DFT results

With HSE06 hybrid DFT, we obtain for CsGeSbI6 (space group P312) a calculated electronic band gap of 3.03 eV.
Calculations on Rh2ZnSi2 (space group P4/mbm, no. 127) with DFT-LDA yield a calculated electronic band gap of 0.00 eV.
With LAK, we obtain for InSnSb (space group P3m1, no. 156) (+0.75% uniaxial strain along [0001]) a calculated electronic band gap of 0.00 eV.
Calculations on TaWMo2N4 (space group P-3m1, no. 164) (at 12 GPa) with DFT (PBEsol) yield a calculated electronic band gap of 0.00 eV.
With DSH, we obtain for Cd2HgSeTe2 (space group Cm, no. 8) (+1.12% shear strain between [001] and [010]) a calculated electronic band gap of 1.03 eV.
Calculations on Ta5Pt (space group Cmmm) with HSE06 hybrid DFT yield a calculated electronic band gap of 0.00 eV.
Calculations on B2S3 (space group Cmc21, no. 36) with HSE12s yield a calculated electronic band gap of 3.15 eV. Experiment gives B2S3 (phase not stated) a band gap of 3.7 eV.
With HSE12, we obtain for Ca2Pt2Ga (space group Immm, no. 71) a calculated electronic band gap of 0.00 eV.
Calculations on L12 TiCo3 (space group Pm-3m) (+0.75% biaxial strain in the (001) plane) with PBEsol+DMFT yield a calculated electronic band gap of 0.00 eV.
With HSE12s, we obtain for ZrRh2Cu (space group P4/mmm, no. 123) a calculated electronic band gap of 0.00 eV.
Calculations on YNaO2 (space group C2/m, no. 12) with B1WC yield a calculated electronic band gap of 5.81 eV.
Calculations on Al2BSb3 (space group I-4m2) with B3LYP yield a calculated electronic band gap of 1.34 eV.
Calculations on ordered ScIn0.5Al0.5 (space group P4/mmm, no. 123) with r2SCAN meta-GGA yield a calculated electronic band gap of 0.00 eV.
Calculations on Na2PH (space group I4mm, no. 107) with HSE06 hybrid DFT yield a calculated electronic band gap of 2.23 eV.
With rev-vdW-DF2, we obtain for Ga5N2P3 (space group Imm2, no. 44) (remark: doubtful: the gap is so narrow that the bands may be crossed or inverted) a calculated electronic band gap of 0.02 eV.
With r2SCAN meta-GGA, we obtain for ordered Ga0.125Al0.875N (space group Cmmm, no. 65) (+1% biaxial strain in the (001) plane) a calculated electronic band gap of 3.95 eV.
With HSE06 hybrid DFT, we obtain for Sn2CGe (space group P63mc) (-3.6% biaxial strain in the (10-10) plane, other dimensions held) a calculated electronic band gap of 0.00 eV.
With TASK, we obtain for AgIn2AsS2 (space group I-4m2) (at 1 GPa) a calculated electronic band gap of 0.91 eV.
Calculations on LaGeN2F (space group Cmcm, no. 63) (-2.4% uniaxial strain along [100]) with GW (G0W0 from r²SCAN) yield a calculated electronic band gap of 2.87 eV.
Calculations on Al4P2AsSb (space group P-42m, no. 111) with M08-HX yield a calculated electronic band gap of 3.12 eV.
Calculations on In2AlN3 (space group P-3m1, no. 164) (at 3 GPa) with HSE06 hybrid DFT yield a calculated electronic band gap of 2.36 eV.
With GW (G0W0 from r²SCAN), we obtain for ordered Ge0.5Si0.5C (space group P-4m2, no. 115) (at 8 GPa) a calculated electronic band gap of 2.40 eV.
Calculations on KGe2H3O5 (space group P1, no. 1) with HSE06 hybrid DFT yield a calculated electronic band gap of 3.13 eV.
With DFT-LDA, we obtain for ordered ZnS0.2Se0.8 (space group I-4m2, no. 119) a calculated electronic band gap of 1.15 eV. When ZnS0.2Se0.8 (P63mc) is measured, the band gap is 2.84 eV (nanostructure, UV-vis absorption edge).
With HISS, we obtain for SrRu2GeAs (space group I4mm, no. 107) (+1% biaxial strain in the (001) plane) a calculated electronic band gap of 0.00 eV.
With r²SCAN+D3(BJ)+SOC, we obtain for CsNaLiTaS4 (space group I-4, no. 82) (at 2 GPa) a calculated electronic band gap of 2.89 eV.
With r2SCAN meta-GGA, we obtain for Nb2Cr3Co (space group R-3m) a calculated electronic band gap of 0.00 eV.
Calculations on Rb4AuICl2 (space group P2/m, no. 10) with DD-RSH-CAM yield a calculated electronic band gap of 4.88 eV.
With r2SCAN meta-GGA, we obtain for Hg3Zn3Se2S2Te2 (space group Cm, no. 8) a calculated electronic band gap of 0.38 eV.
Calculations on HfZr2Ti3Nb3Ga3 (space group Cmm2, no. 35) with DFT (PBEsol) yield a calculated electronic band gap of 0.00 eV.
With HSE06 hybrid DFT, we obtain for ScIn3AlN5 (space group R3m, no. 160) (+1% uniaxial strain along [1-100]) a calculated electronic band gap of 1.45 eV.
With HSE06 hybrid DFT, we obtain for Nb9Fe2Ru (space group C2/m, no. 12) (+2% biaxial strain in the (001) plane, other dimensions held) a calculated electronic band gap of 0.00 eV.